Simulation summary

Compound  Symmetry  lab value  Method  Remark  Cell volume per atom [Å3/atom]
hexagonal Pd2ZrSb  P63/mmc  -  PET-MAD-S 1.6 (machine-learned potential)  -  18.7
orthorhombic Cu3AgRu2  Amm2  -  PBEsol  -  13.2
orthorhombic Ta5ZrC6  Cmmm  -  PBEsol  -  11.2
orthorhombic SnS  Cmc21  SnS (Pnma): volume 24.54 Å³/atom (diffraction)  rev-vdW-DF2  -  24.5
monoclinic TiNb2C3  C2/m  -  SevenNet-l3i5 (machine-learned potential)  -  11.0
Fe4NiGa2  C2/m  -  r2SCAN  -  12.0
monoclinic Ga4Al4As6BiSb  Pm  -  PBEsol  -  24.6
orthorhombic SnNi3Se4  Amm2  -  PBEsol  doubtful: it relaxed to a cell whose proportions differ from the given one's by over 8%  20.2
Ti2RuSi2  P4/mbm  -  r2SCAN  -  14.5
VMoPt12Pd2  I4/mmm  -  HSE12s  -  14.8
rhombohedral Zn2Co3Ge2  R-3m  -  r2SCAN  -  12.6
tetragonal Hg5CdMg2S8  I-42m  -  PBEsol  doubtful: two programs disagree under PBEsol  24.7
tetragonal AlNi2Ti3  P4/mmm  -  r2SCAN+rVV10  -  14.2
orthorhombic V2CaB6  Immm  -  r2SCAN  -  9.6
orthorhombic Mg5SSe4  Imm2  -  PET-MAD-S 1.6 (machine-learned potential)  -  25.6
tetragonal Al2RuNiLa  P4/nmm  -  PBEsol  -  17.9